Calculated properties

optB86b-vdW gives Pd(NH2)2 in Immm a formation enthalpy of -0.15 eV/atom.
r²SCAN+rVV10 predicts that CaBr2·H2O in Imm2 has a formation enthalpy of -1.71 eV/atom.
isotropic Eliashberg theory in PBEsol gives cubic SiP2 an isotropic Migdal–Eliashberg critical temperature of 0.0 K.
Measurements on RbGe3TaO9 (P-6c2) find a volume of 15.51 Å³/atom (diffraction). r²SCAN+rVV10 predicts that RbGe3TaO9 in P-6c2 has a mean atomic volume of 15.6 Å³/atom.
r²SCAN predicts that NbOBr2 in P-1 has a computed Kane energy parameter of the lowest vertical band-to-band transition of 0.05 eV.
Experimentally, Mg3(PO4)2 (P21/c) has a static permittivity of 5.9 (polycrystal, 96.51% dense, dielectric measurement at 1 MHz). r²SCAN gives farringtonite Mg3(PO4)2 in P21/c a low-frequency dielectric constant of 5.2.
As measured, Cr2O3 (eskolaite, R-3c) has a band gap of 3.5 eV. HSE06 predicts that bixbyite-type Cr2O3 has a computed energy gap of 3.72 eV.
r²SCAN+rVV10 predicts that Cs2NaVCl6 in Fm-3m has a theoretical density of 3.41 g/cm3, a ΔE vs. competing phases of -18 meV per atom and an E_coh per atom of 3.68 eV/atom.
r²SCAN predicts that Y3Pa2Ir2 in C2 has a net spin moment of 0.29 μ_B/atom.
r²SCAN gives Mg2BeSi3N6 in P21 a net spin moment of 0.00 μ_B/atom.
r²SCAN with independent particles and HSE06's gap, at long wavelengths predicts that Cd(SeCN)2 in P21/c (gap: HSE06, wavelength: 589, thickness: 500) has a n(0) (IPA) of 2.01 and a long-wavelength birefringence in the independent-particle approximation of 0.411.
r²SCAN gives U2Zr3Sn4 in P63/mcm a largest atomic magnetic moment of 2.35 Bohr magnetons, a magnetic polarization J of 0.00 T, an absolute DOS spin polarization at EF of 0.0 % and a min(E_non-FM) − EFM of -27 meV per magnetic atom.
vdW-DF-cx gives CsBiO2 in C2/c a net spin moment of 0.00 μ_B/atom.
r²SCAN gives ZnAu2Br4 in Ima2 a net spin moment of 0.00 μ_B/atom.
PBEsol with the coupling to phonons gives Ti4NbC4N in R-3m a Sommerfeld coefficient of 9.28 mJ/(mol K²).
PBEsol gives Pt2InAs in P-6m2 an electrical resistivity due to phonon scattering at 300 K along the least resistive direction of 14.64 μΩ cm, a ratio of the largest to the smallest principal resistivity of 2.86, a phonon contribution to the electrical resistivity at 77 K (Ziman formula) of 3.99 μΩ cm, a phonon-limited (1/ρ)(dρ/dT) at T = 300 K of 0.34 % per K, a τ_Drude(300 K) of 7.4 fs and a DFT-PBEsol intraband plasma frequency of 5.93 eV.
Experimentally, CaAlSiN3 (orthorhombic, Cmc21) has a band gap of 4.91 eV. HSE06 gives CaAlSiN3 in Cm a computed energy gap of 4.77 eV.
r²SCAN predicts that SrCu2P2 in I4/mmm has a mean atomic volume of 16.7 Å³/atom.
PBEsol gives ThIrAl in P-62m an electrical resistivity due to phonon scattering at 300 K along the least resistive direction of 28.29 μΩ cm, a ratio of the largest to the smallest principal resistivity of 1.88, a phonon contribution to the electrical resistivity at 77 K (Ziman formula) of 7.94 μΩ cm, a phonon-limited (1/ρ)(dρ/dT) at T = 300 K of 0.35 % per K, a τ_Drude(300 K) of 11.5 fs and a DFT-PBEsol intraband plasma frequency of 3.22 eV.
PBEsol with the coupling to phonons predicts that HfBeB in P-6m2 has a Sommerfeld coefficient of 3.11 mJ/(mol K²).
r²SCAN gives LiMg3In2 in P4/mmm a bulk resistivity at room temperature of 7.9 μΩ cm.
Measurements on MgSO4·H2O (C2/c) find a formation enthalpy of -380.4 kcal/mol for MgSO4(H2O) (298 K). r²SCAN+rVV10 gives kieserite (MgSO4·H2O) a formation enthalpy of -1.84 eV/atom.
When Cs2NaInCl6 (Fm-3m) is measured, the optical gap is 4.9 eV (powder, UV-vis absorption). G0W0 with the Bethe-Salpeter equation (from r²SCAN) gives double perovskite Cs2NaInCl6 a computed G0W0+BSE optical gap of 5.19 eV, a G0W0-BSE energy of the first direct exciton of 5.19 eV and a computed exciton binding energy Eb accounted for in the optical band gap of 1.04 eV.
r²SCAN gives Nb2N3 in R-3c a mean atomic volume of 11.6 Å³/atom.